DFT results

rhombohedral HgGa4As4S in R3m, No. 160 by r²SCAN → formation energy -0.4 eV/atom
LiGaS2 in Pna21 by r²SCAN → density ρ 2.91 g/cm³, signed distance to the hull of all other phases (positive above) -103 meV per atom, cohesive energy per atom 3.76 eV/atom; vs observed: density 2.94 g/cm³ (calculated X-ray density)
orthorhombic ScMoSi in Pnma, No. 62 by r²SCAN → net spin moment 0.0 μB/atom
ZnGa2SnAs4 in I-42m by r2SCAN+rVV10 → K_0 70 GPa
epsilon-TaN in P-62m, No. 189 by GGA-PBEsol → shear elastic modulus 197 GPa, Young's modulus 493 GPa; vs observed: Young's modulus 575.65 GPa (ε, 293 K)
Mg2Ni3Si in R-3m, (11-20) surface, no spin by r²SCAN → γ_surf 2.0 J/m2
Mg2GeO4 in Fd-3m by G0W0 from r2SCAN (with r2SCAN's spin-orbit coupling added) → calculated E_g^dir (G0W0+SOC) 6.62 eV, calculated difference between the direct and fundamental band gaps (G0W0+SOC) 0.00 eV
monoclinic Sc3Bi2Te in C2/m, No. 12 by RPBE → H adsorption energy (RPBE) 0.31 eV, energy of adsorption of OH (GGA-RPBE) -1.15 eV, RPBE adsorption energy difference ΔE_H − ΔE_OH 1.46 eV
NiAs-type IrSn by r²SCAN → lowest antisite pair formation energy 3.07 eV
6H-SiC in P6_3mc, No. 186, Y at the Si position by the study of a defect (r2SCAN, against HSE06's band edges) → defect formation energy (DFE) with E_F at the center of the band gap, under defect-favoring growth conditions 4.55 eV
orthorhombic W3NiB3 in Cmcm, No. 63, (130)-oriented surface by r²SCAN (remark: on (130), nearest to W) → r²SCAN barrier height ΔE‡ for dissociating adsorbed H2S 0.15 eV, transition-state energy E_TS for dissociative adsorption of H2S (r²SCAN) -1.157 eV
trigonal Ti5Mn7 in P-3m1, No. 164, spin-unpolarized by r²SCAN → K_0 215 GPa
tetragonal LaMg2Si2 in P4/mmm, No. 123, elements: La and Mg by r²SCAN → formation energy E_f of the most favorable La–Mg swap defect 4.11 eV
hexagonal Y3In in P6_3/mmc, No. 194, (30-31)-oriented surface by r²SCAN → E_vac − E_F 3.4 eV
orthorhombic CaSc7Hf16N16 in Fmmm, No. 69 by r²SCAN → K_0 169 GPa
Zr6Ni16Al7 in Fm-3m by r²SCAN → lowest antisite pair formation energy 0.71 eV
TiSnO4 in Pmn21 by r²SCAN → density ρ 5.68 g/cm³, signed distance to the hull of all other phases (positive above) 29 meV per atom, cohesive energy per atom 5.79 eV/atom
D022-TiGa3, (112)-oriented surface by RPBE → O adsorption energy (RPBE) -0.69 eV, energy of adsorption of CO (GGA-RPBE) -1.26 eV, RPBE adsorption energy difference ΔE_O − ΔE_CO 0.57 eV
RhGa5 in I4/mcm by r²SCAN → net spin moment 0.0 μB/atom
marcasite-type OsSb2 by r2SCAN+rVV10 → net spin moment 0.0 μB/atom
monoclinic K3Nb2S11 in C2/c, No. 15 by r2SCAN+rVV10 → volume 26 A^3/atom; vs observed: volume 26.06 Å³/atom (diffraction)
Zn3BeTe4 in P-43m by r²SCAN → density ρ 5.50 g/cm³, signed distance to the hull of all other phases (positive above) 12 meV per atom, cohesive energy per atom 2.69 eV/atom
monoclinic BiInS3 in P2_1/m, No. 11 by r2SCAN+rVV10 → formation energy -0.6 eV/atom
tetragonal BiGa2S4 in P4/nnc, No. 126 by r²SCAN → volume 25 A^3/atom